DFT results

Crystal  Symmetry  System  experiment  Functional  Remark  Result
vacancy-compensated Ba-doped Pca2₁ HfO₂, Ba on 9.38% of cation sites and vacancies on 4.69% of O sites  -  fully relaxed Hf₂₉Ba₃O₆₁ supercell, one special quasi-random structure  -  r2SCAN  not checked against measurements; a more distorted form of the stress-free polar phase is lower  theoretical band gap (counting any defect levels) 4.03 eV
(100) TiO₂/SnO₂ SL (anatase)  -  1 and 1 cation planes in turn, stress-free, space group Pmma  -  HSE06 on r²SCAN+rVV10 geometries  not checked against measurements  theoretical band gap 3.65 eV
vacancy-compensated Ni-doped Pca2₁ HfO₂, Ni on 3.12% of cation sites and vacancies on 1.56% of O sites  -  fully relaxed Hf₃₁NiO₆₃ supercell, one special quasi-random structure  -  HSE06 on r²SCAN+rVV10 geometries  not checked against measurements  theoretical band gap (counting any defect levels) 4.59 eV
monoclinic ZrO₂, space group P21/c, doped with samarium (18.8% of cation sites) and containing 4.69% compensating oxygen vacancies  -  fully relaxed Zr₂₆Sm₆O₆₁ supercell, one special quasi-random structure  -  PBEsol  not checked against measurements; 4f levels left out  theoretical band gap (counting any defect levels) 3.64 eV
layered hexagonal (held flat) ZnO with Li on 8.33% of the cation sites and Ga on 8.33% of the cation sites  -  stress-free, one quasi-random Zn40Li4Ga4O48 cell  -  PBEsol  the same calculation in HSE06 missed its lab check  theoretical band gap (counting any defect levels) 0.81 eV
polar orthorhombic (Pca21) HfO2 with Be on 3.12% of the cation sites and compensating vacancies on 1.56% of the O sites  -  (111) film at +2% biaxial strain, one quasi-random Hf31BeO63 cell  -  HSE06 on r²SCAN+rVV10 geometries  not checked against measurements  theoretical band gap (counting any defect levels) 5.69 eV
polar orthorhombic (Pca21) ZrO2 with Si on 3.12% of the cation sites and uncompensated vacancies on 3.12% of the O sites  -  stress-free, one quasi-random Zr31SiO62 cell  -  HSE06 on r²SCAN+rVV10 geometries  not checked against measurements  theoretical band gap (counting any defect levels) 1.86 eV
cadmium metastannate  Pnma  -  band gap 3.0 eV (powder)  HSE06 on r²SCAN+rVV10 geometries  -  theoretical band gap 2.65 eV
vacancy-compensated Sc-doped Pca2₁ ZrO₂, Sc on 12.5% of cation sites and vacancies on 3.12% of O sites  -  fully relaxed Zr₂₈Sc₄O₆₂ supercell, one special quasi-random structure  -  HSE06 on r²SCAN+rVV10 geometries  not checked against measurements; the polar phase is strongly distorted  theoretical band gap (counting any defect levels) 5.19 eV
Hf₀.₅Zr₀.₅O₂:(La,Ta) in the polar Pca2₁ phase, on 6.25% and 6.25% of cation sites respectively  -  film orientation (001), -2% biaxial strain, Hf₁₄Zr₁₄La₂Ta₂O₆₄ simulation cell, one quasi-random structure  -  HSE06 on r²SCAN+rVV10 geometries  not checked against measurements  theoretical band gap (counting any defect levels) 5.25 eV
Hf-substituted wurtzite AlN (cation-site fraction 6.25%) with compensating cation vacancies (cation-site fraction 2.08%)  -  fully relaxed Al₄₄Hf₃N₄₈ supercell, one special quasi-random structure  -  HSE06 on r²SCAN+rVV10 geometries  this method missed its lab check  theoretical band gap (counting any defect levels) 3.91 eV
wurtzite GaN with Sc on 25% of the cation sites  -  (0001) film at +1% biaxial strain, one quasi-random Ga36Sc12N48 cell  -  HSE06 on r²SCAN+rVV10 geometries  this method missed its lab check  theoretical band gap (counting any defect levels) 3.49 eV